DFT results

compound	space group	case	method	remark	result	experimental value
PbLaZnNbO6	R3	-	DFT-PBEsol	-	lowest ω_opt(Γ) (< 0 if imaginary) 83.08 cm⁻¹; one-third of the trace of the high-frequency dielectric tensor 5.968; long-wavelength index of refraction (isotropic average) 2.443; optical anisotropy Δn (ne − no) -0.016	-
Mg-Ga compound Mg3Ga	Pm-3m	-	hybrid DFT (HSE06)	doubtful: it includes the strain energy of another functional's geometry	heat of formation -0.08 eV atom⁻¹	-
magnesium monoxide	-	under uniaxial strain of -2% in the [001] direction	DFT (LDA)	-	E_strain 3.458 meV/atom; uniaxial stress (tension positive) -6.337 GPa	-
cadmium mercury zinc sulfide (CdHg2ZnS4)	I-42m	-	optB88-vdW	-	heat of formation -0.73 eV atom⁻¹	-
orthorhombic SnTi3	-	-	MS-B86bl	-	volume 17.9 A^3/atom	-
TiO2(B)	C2/m	+1% uniaxial strain along [010], other dimensions held	PET-MAD-S 1.6 (machine-learned potential)	-	E_strain 1.130 meV/atom; uniaxial stress (tension positive) 3.003 GPa	-
Sr2AlO3H	I4mm	at 6 GPa	WC	-	calculated bandgap energy 3.74 eV	-
AgRhF4	Cmmm	-	r2SCAN+D3(BJ)	-	volume 14.5 A^3/atom	-
Ti-Ta-Cr compound TiTa2Cr	P4/mmm	-	AM05	-	D(E) averaged from about 0.2 eV below to about 0.2 eV above EF 1.543 states/eV per atom; mean carrier speed at the Fermi energy 3.312 10⁵ m/s	-
gallium aluminum nitride (GaAl2N3)	C222	-	DFT (r2SCAN)	-	heat of formation -1.34 eV atom⁻¹	-
H3SBr	R3m	under uniaxial strain of -3% in the [1-100] direction	PBEsol+D4	-	volume 14.3 A^3/atom	-
ordered Cd0.25Zn0.75Te	P-4m2	(001)-plane biaxial strain: +1.6%, cell clamped out of plane	r2SCAN+D3(BJ)	-	calculated minimum direct band gap 1.419 eV	-
MgVO2	C2/m	+1% uniaxial strain along [100]	hybrid DFT (HSE06)	-	magnetic moment per atom 0.00 μ_B/atom	-
strontium magnesium germanide (SrMg3Ge2)	Pn-3m	-	OFR2	-	Mg2Ge–Sr2Ge mixing energy (Fm-3m endmembers as reference) 170.7 meV/atom	-
B4P3Sb	Amm2	under uniaxial strain of -0.75% in the [001] direction	DFT-PBEsol	without LO-TO splitting	maximum zone-center phonon frequency (no LO-TO splitting) 789 cm⁻¹	-
La-Ga compound LaGa4	I4/mmm	-	hybrid DFT (HSE06)	-	calculated bandgap energy 0.00 eV	-
tantalum vanadium carbide (TaV3C4)	Pm-3m	-	r2SCAN+rVV10	doubtful: it includes the strain energy of another functional's geometry	heat of formation -0.59 eV atom⁻¹	-
Bi4As2Se3	P-3m1	-	r2SCAN+D3(BJ)	-	mh* (harmonic average over directions) 0.268 m0	-
AlB2P3	P3m1	under uniaxial strain of +0.75% in the [0001] direction	OFR2	-	calculated minimum direct band gap 1.588 eV	-
barium magnesium tetrafluoride	Cmcm	-	DFT-PBEsol	-	volume 14.2 A^3/atom	BaMgF4 (Cmc21): volume = 14.47 Å³/atom (150 K, diffraction)
potassium vanadium manganese fluoride (K2VMnF6)	Fm-3m	-	DFT (r2SCAN)	-	volume 14.3 A^3/atom	-
V-Fe compound V5Fe3	Cmmm	-	PBEsol+DMFT	doubtful: the result may owe much to the strain of another method's geometry	largest long-lived d-shell local moment in the paramagnetic state 0.571 Bohr magnetons; largest instantaneous d-shell moment m_inst 1.909 Bohr magnetons; mass enhancement m*/m 1.609	-
ordered CdSe0.25Te0.75	P4/mmm	-	DFT-PBEsol	-	D(E) averaged from about 0.2 eV below to about 0.2 eV above EF 0.419 states/eV per atom	-
Ag8TeF6	R-3	-	SevenNet-0 (machine-learned potential)	without LO-TO splitting	maximum zone-center phonon frequency (no LO-TO splitting) 297 cm⁻¹	-